* Sr₂Mg₂ZnHg₃Si₄ (#6): DFT-PBEsol volume 21 Å³/atom
* Cd₂Ga₂Sn₃ (#2): DFT (r2SCAN) volume 24 Å³/atom
* BaTaO₂ (#12): DFT (r2SCAN) volume 15 Å³/atom
* zirconium orthogermanate (#88), -1% equibiaxial strain in (001): DFT (r2SCAN) volume 10 Å³/atom [measured: unstrained ZrGeO4 (I41/a): volume = 10.41 Å³/atom (diffraction)]
* BaZn₂Si (#63): r2SCAN+SOC volume 23 Å³/atom
* MAX-phase Zr₂InN, -0.8% equibiaxial strain in (0001): HISS volume 17 Å³/atom
* V₅Se₄ (#87), +4.5% [100] uniaxial strain: DFT (r2SCAN) volume 16 Å³/atom
* V₃MoC₄ (#74): GFN1-xTB (tight binding) volume 9 Å³/atom
* Mg₂GaSbN₄ (#26): DFT (r2SCAN) volume 13 Å³/atom
* TiMoCo₁₀ (#148): SevenNet-l3i5 (machine-learned potential) volume 11 Å³/atom
* Co₂Pt₃Pd₂ (#12), magnetic moments reversed on every other (010) plane: DFT-PBEsol volume 14 Å³/atom
* RbInAsH (P63mc): vdW-DF3-opt1 volume 26 Å³/atom
* Hf₂NiAl₃ (#166): DFT (LDA) volume 15 Å³/atom
* Sc₂AsSb (#166), P2/m configuration, 50% heteroatomic pairs: DFT-PBEsol volume 22 Å³/atom
* krypton (#225), P = 2 GPa: r2SCAN+D3(BJ) volume 36 Å³/atom
* HgO (R3m): DFT-PBEsol volume 17 Å³/atom [measured: HgO (Imm2): volume = 16.13 Å³/atom (diffraction)]
* delta-Pd₂Al₃ (#164): AM05 volume 16 Å³/atom
* PdCuAsO (P4/nmm), +1.5% biaxial strain in the (001) plane: DFT-PBEsol volume 16 Å³/atom
* Sr₂Sn₂Bi (#65): DFT-PBEsol volume 33 Å³/atom
* Na₃SbTe₄ (#65): DFT (r2SCAN) volume 31 Å³/atom
* ε-dititanium nitride (#136), -1.2% equibiaxial strain in (100): r2SCAN+D3(BJ) volume 12 Å³/atom [measured: unstrained Ti2N (P42/mnm): volume = 12.37 Å³/atom (diffraction)]
* Rb₂MnF₅ (#123): DFT-PBEsol volume 19 Å³/atom
* potassium acid fluoride (#166): N12 volume 17 Å³/atom [measured: KHF2 (I4/mcm): volume = 13.68 Å³/atom (diffraction)]
* WMn₂B₄ (#71), +1.5% equibiaxial strain in (010): MACE-MPA-0 (machine-learned potential) volume 8 Å³/atom
* CaCrF₆ (#225): DFT (r2SCAN) volume 17 Å³/atom [measured: CaCrF6 (R-3): volume = 14.54 Å³/atom (diffraction)]
* LuIn₂Ga₂N₅ (#71): DFT (r2SCAN) volume 12 Å³/atom
* BaBiPO₆ (#149): DFT-PBEsol volume 15 Å³/atom
* MgZrSe2 (P63/mmc): DFT (LDA) volume 19 Å³/atom
* In₅PBi₄ (#82), P = 3 GPa: DFT-PBEsol volume 33 Å³/atom
* CH₃N₃O₂Se (#2): HSE06+D3 volume 12 Å³/atom
* Cs₄Li₃AgTi₂Te₈ (#5), -1% equibiaxial strain in (001): DFT (r2SCAN) volume 37 Å³/atom
* stannite Cu₂HgSiTe₄ (#121), +2% [100] uniaxial strain: DFT (r2SCAN) volume 28 Å³/atom